[PET-MAD-S 1.6 (machine-learned potential)] Nb1 Si2 Ti1 (space group R-3m): bulk modulus B = 133 GPa
[r²SCAN] PtHg (space group P4/mmm): bulk modulus B = 162 GPa
[SevenNet-l3i5 (machine-learned potential)] Al4 Ba1 Si3 (space group P4/mmm): bulk modulus B = 36 GPa
[PBE] face-centered cubic Ni: bulk modulus B = 200 GPa; vs lab value: bulk modulus = 187.6 GPa (0 K)
[SevenNet-0 (machine-learned potential)] BaSrZrNbO6 (space group P4mm): bulk modulus B = 150 GPa
[PET-OMat-S (machine-learned potential)] As1 Pb1 Rh4 (space group R-3m): bulk modulus B = 150 GPa
[PET-OMat-S+D3(BJ) (machine-learned potential)] ordered InP₀.₅As₀.₅ (space group P3m1): bulk modulus B = 58 GPa
[PET-OMat-S (machine-learned potential)] rock-salt VN (space group Fm-3m), using the TiN cell parameters: bulk modulus B = 199 GPa; vs lab value: VN (Fm-3m): bulk modulus = 267.7 GPa (film, from elastic constants measured by line-focus acoustic microscopy)
[PET-OMat-S (machine-learned potential)] CoF2 (space group P42/mnm): bulk modulus B = 97 GPa; vs lab value: bulk modulus = 108.7 GPa
[PBEsol] ε-FeSi (space group P213): bulk modulus B = 240 GPa; vs lab value: bulk modulus = 176 GPa (B20, single crystal, single-crystal X-ray diffraction)
[SevenNet-l3i5 (machine-learned potential)] CoNi2WO6 (space group R3): bulk modulus B = 137 GPa
[PBEsol] Hf2 N2 Se1 (space group P-3m1), using the Hf₂N₂S cell parameters: bulk modulus B = 213 GPa